BeZnSe₂ (I-42d); LDA; atomic volume: 18.8 Å³/atom
Ti₄C₂PS (P-6m2); SOGGA11; atomic volume: 12.9 Å³/atom
InAl₂N₃ (P3m1), +1% uniaxial deformation along [0001]; r²SCAN; atomic volume: 12.1 Å³/atom
ScCu₂Al (Fm-3m); optB88-vdW; atomic volume: 15.0 Å³/atom
Ni₈Sn (I4/mmm), biaxial ε∥ = +3%, (001) plane; HSE03 (remark: doubtful: the cell isn't fully relaxed); atomic volume: 12.4 Å³/atom
CaC2-type BaO₂, +1.5% uniaxial deformation along [110]; r2SCAN+D4; atomic volume: 16.6 Å³/atom [experiment: unstrained BaO2 (I4/mmm): volume 16.33 Å³/atom (diffraction)]
V₄W (R-3m); LDA; atomic volume: 13.2 Å³/atom
Au₂Zn₄GeSi (P-6m2); r²SCAN; atomic volume: 17.0 Å³/atom